First-principles data

With MACE-MPA-0 (machine-learned potential), we obtain for rhombohedral CdSc2O4 [R3m] (remark: without LO-TO splitting) a highest zone-center phonon frequency of 589 cm⁻¹.
With r²SCAN+D3(BJ), we obtain for rhombohedral PCl3 [R-3] (1 GPa) a lattice constant a of 5.958 Å, a density of 2.179 g/cm³, a mean distance to the nearest neighbour of 2.052 Å and a mean distance from the P site to its 3 nearest neighbours of 2.052 Å.
With DFT (PBEsol), we obtain for tetragonal CdZnTe2 [P4/mmm] a volume of 25 Å³ per atom.
Calculations on hexagonal MgIr6Ga6 [P6/mmm] with SCAN yield a density of states within about 0.4 eV of the Fermi level of 0.618 states/eV per atom.
Calculations on orthorhombic RbAuSe [Cmcm] (+0.8% (100) biaxial strain) with DFT (PBEsol) yield a static dielectric constant of 9.
With SCAN, we obtain for rhombohedral AlBSb2 [R3m] a density of states within about 0.2 eV of the Fermi level of 0.024 states/eV per atom.
In the lab, GaN (P63mc) at ambient pressure shows a band gap of 3.44 eV (direct). With r2SCAN meta-GGA, we obtain for GaN (3 GPa) a calculated band gap of 2.5 eV.
Calculations on tetragonal La2PdCuSb4 [P-4m2] (+3% (001) biaxial strain) with DFT (PBEsol) yield a strain normal to the (001) plane of -3.143 %.
Calculations on In3AlB2As6 [Cm] (at 2.5 GPa) with DFT (PBEsol) yield a volume of 21 Å³ per atom.
With DFT-LDA, we obtain for rhombohedral Ba2N [R-3m] a formation energy of -0.9 eV per atom.
With TPSS, we obtain for hexagonal PdSi2 [P6_3/mmc] a density of states within about 0.2 eV of the Fermi level of 0.435 states/eV per atom.
Calculations on tetragonal Pb2HfTiO6 [I4/m] (-3% [100] uniaxial strain) with MACE-MPA-0 (machine-learned potential) yield an energy relative to the unstrained cell of 7.400 meV/atom and a uniaxial stress, positive in tension of -5.971 GPa.
With PET-MAD-S 1.6 (machine-learned potential), we obtain for cubic Na2PbClF6 [Fm-3m] a formation energy of -1.8 eV per atom.
With DFT (PBEsol), we obtain for Nb2CN [Fd-3m] a density of states within about 0.4 eV of the Fermi level of 0.360 states/eV per atom and an energy relative to the R-3m order of 3.738 meV/atom.
With DFT (PBEsol), we obtain for tetragonal Sr2TiZrSe6 [P4/mmm] a density of 5.017 g/cm³, a mean distance to the nearest neighbour of 2.697 Å, a lattice constant a of 5.086 Å, a lattice constant c of 10.09 Å and a mean distance from the Se site to its 2 nearest neighbours of 2.536 Å.
With HSE06@PBE, we obtain for a sheet of Hf2ZrS2Se4 (-2% biaxial strain in its plane) a calculated smallest direct gap of 1.398 eV.
With DFT (PBE), we obtain for hexagonal MoWN2 [P-6m2] (P-6m2 ordering, 6% unlike pairs) a formation energy of -0.3 eV per atom.
With PW91, we obtain for Ta5HfC3Si3 [Cm] a calculated band gap of 0.0 eV.
Calculations on cubic PbCaFeBiO6 [F-43m] with r2SCAN meta-GGA yield a largest spin moment on one atom of 4.048 μB.
In the lab, Mn3IrN (Pm-3m) shows a volume of 11.98 Å³/atom (diffraction). Calculations on cubic Mn3IrN [Pm-3m] with r2SCAN meta-GGA (remark: doubtful) yield a volume of 10 Å³ per atom.
With PBE+D3(BJ), we obtain for hexagonal WMoP2F2 [P-6m2] a volume of 15 Å³ per atom.
With r2SCAN meta-GGA, we obtain for trigonal Cu2SSe [P3m1] (remark: doubtful: it includes the strain energy of another functional's geometry) a formation energy of -0.2 eV per atom.
With DFT (PBE), we obtain for Ba4Ta2O9 [P63/m] (+1.2% biaxial strain in the (0001) plane) a calculated band gap of 4.1 eV.
Calculations on tetragonal ZrV3O8 [P-4m2] with r2SCAN meta-GGA (remark: doubtful: it includes the strain energy of another functional's geometry) yield a formation energy of -2.8 eV per atom.